Formula & Symmetry & Case & Theory & Remark & Result & observed \\
\hline
tetragonal WCaO4 & - & [001] axis strained uniaxially by +2% & RS-DDH & - & calculated band-gap energy 6.8 eV & - \\
Sn3Pb3Se2Te4 & C2/m, No. 12 & under biaxial strain of +1.5% in the (010) plane & mBEEF & - & calculated band-gap energy 0.3 eV & - \\
Li2CsTeI & I4mm, No. 107 & - & HSE06 & - & calculated smallest direct gap 3.704 eV & - \\
Ga3Ag2Ta & P4mm, No. 99 & in the TaAg2Al3 lattice & r2SCAN & doubtful & DOS near E_F (about ±0.2 eV) 0.414 states/eV per atom & - \\
WTaS3Te & P3m1, No. 156 & - & r2SCAN+D3(BJ) & without LO-TO splitting & highest optical phonon frequency at Γ 399 cm⁻¹ & - \\
PbSi7 & Cmm2 & - & r2SCAN & - & elastic-constant Debye temperature T_D 388.7 K & - \\
ScMg4Sr & F-43m, No. 216 & - & HSE06 & - & DOS near E_F (about ±0.2 eV) 0.580 states/eV per atom; shear modulus (VRH average) 20.77 GPa; Young's modulus E in the Hill approximation 52.16 GPa; single-crystal elastic constant C11 52.19 GPa; single-crystal elastic constant C12 27.21 GPa; single-crystal elastic constant C44 29.21 GPa & - \\
IrCuAl2 & P-6m2 & on the lattice of NiCuAl2 & vdW-DF2 & - & DOS near E_F (about ±0.2 eV) 0.476 states/eV per atom & - \\
GaO & Immm, No. 71 & - & HSE06 & - & calculated band-gap energy 3.1 eV & - \\
PdPtFeTa & I-4m2, No. 119 & under biaxial strain of +1% in the (001) plane & r2SCAN & - & average volume per atom 15 Å3/atom & - \\
Al2PtCu & Pmmm, No. 47 & - & mBEEF & - & enthalpy of formation -0.7 eV atom⁻¹ & - \\
Al2Ca3O6 & I4/mmm, No. 139 & - & DD-RSH-CAM & - & calculated smallest direct gap 6.334 eV & - \\
AuNaF6 & R-3, No. 148 & - & r2SCAN & - & softest optical mode frequency at q = 0 (negative if unstable) -54.95 cm⁻¹; direction-averaged optical dielectric constant 2.700; directionally averaged long-wavelength refractive index 1.643; birefringence (n_e − n_o) 0.085 & - \\
Ca4RbKCs2Sb4 & I4mm, No. 107 & - & SCAN+rVV10 & - & average volume per atom 41 Å3/atom & - \\
LiScNiGe & F-43m & - & PBEsol & - & single-crystal elastic constant C44 94.14 GPa; ν_VRH 0.225; polycrystalline P-wave velocity 6.094 km s⁻¹; polycrystalline transverse sound velocity 3.631 km s⁻¹; elastic-constant Debye temperature T_D 504.2 K & - \\
Mo2VNb & Fm-3m, No. 225 & - & r2SCAN+rVV10 & - & DOS near E_F (about ±0.2 eV) 0.649 states/eV per atom; ⟨v_F⟩ 6.874 10⁵ m/s & - \\
LiY3La2S8 & P1, No. 1 & - & PBEsol & - & enthalpy of formation -2.1 eV atom⁻¹ & - \\
Ga2CdO4 & P-42m, No. 111 & - & PBEsol & - & electron effective mass 0.24 m_0 & - \\
half-Heusler IrTaGe & - & under biaxial strain of -2% in the (110) plane & HSE06 & - & calculated band-gap energy 1.5 eV & unstrained IrTaGe (cubic half-Heusler (LiAlSi-type), F-43m): band gap = 1.64 eV (ceramic, 300 K, UV-vis diffuse reflectance) \\
K4SeSO6 & P3m1, No. 156 & under biaxial strain of -2% in the (0001) plane & PBEsol & - & strain energy 2.763 meV atom⁻¹; average in-plane stress (σ_xx + σ_yy)/2 (tensile > 0) -1.214 GPa & - \\
Ba4SiP & P4/mmm, No. 123 & - & r2SCAN+SOC & - & DOS near E_F (about ±0.2 eV) 0.636 states/eV per atom & - \\
C49 TiSi2 & - & [001] axis strained uniaxially by +1.5% & PBEsol & - & calculated band-gap energy 0.0 eV & unstrained TiSi2 (C49, Cmcm): band gap = 0 eV (metallic, no gap) \\
Ga2AlMn6Si3 & Immm, No. 71 & - & MACE-MPA-0 (machine-learned potential) & - & bulk modulus 127 GPa & - \\
TiZn2Se2S2 & Fmm2, No. 42 & - & PET-OMat-S (machine-learned potential) & - & bulk modulus 33 GPa & - \\
ZrHf3CN3 & Pm-3m, No. 221 & under biaxial strain of +1.6% in the (110) plane & PBEsol & - & DOS near E_F (about ±0.2 eV) 0.281 states/eV per atom; strain energy 10.32 meV atom⁻¹; average in-plane stress (σ_xx + σ_yy)/2 (tensile > 0) 8.601 GPa & - \\
NiCa2 & I4/mcm, No. 140 & - & PBEsol & without LO-TO splitting & highest optical phonon frequency at Γ 212 cm⁻¹ & - \\
SnSi5N8 & Pm, No. 6 & - & r2SCAN+SOC & - & enthalpy of formation -0.9 eV atom⁻¹ & - \\
CuCd2Ti6 & Fmmm, No. 69 & [010] axis strained uniaxially by +0.75% & r2SCAN & - & DOS near E_F (about ±0.2 eV) 0.747 states/eV per atom & - \\
Pt6VTa & Cmmm, No. 65 & under biaxial strain of +0.8% in the (001) plane & vdW-DF & - & DOS near E_F (about ±0.2 eV) 0.621 states/eV per atom; DOS spin polarization near E_F 26.47 %; maximum atom-resolved spin moment 1.175 μB & - \\
Al3GaN4 & C2/m, No. 12 & under biaxial strain of -3% in the (001) plane & PET-OMat-S (machine-learned potential) & - & isotropic average of the lattice thermal conductivity tensor at 300 K 22.76 W/m-K; average κ_L at 300 K (isotopically pure) 22.92 W/m-K & - \\
AlScYZn & F-43m, No. 216 & - & LDA & - & DOS near E_F (about ±0.2 eV) 0.630 states/eV per atom; ⟨v_F⟩ 3.328 10⁵ m/s; shear modulus (VRH average) 44.56 GPa; Young's modulus E in the Hill approximation 112.6 GPa; single-crystal elastic constant C11 106.7 GPa; single-crystal elastic constant C12 65.51 GPa & - \\
In3PtBa & I4mm, No. 107 & - & HSE06 & - & calculated band-gap energy 0.0 eV & - \\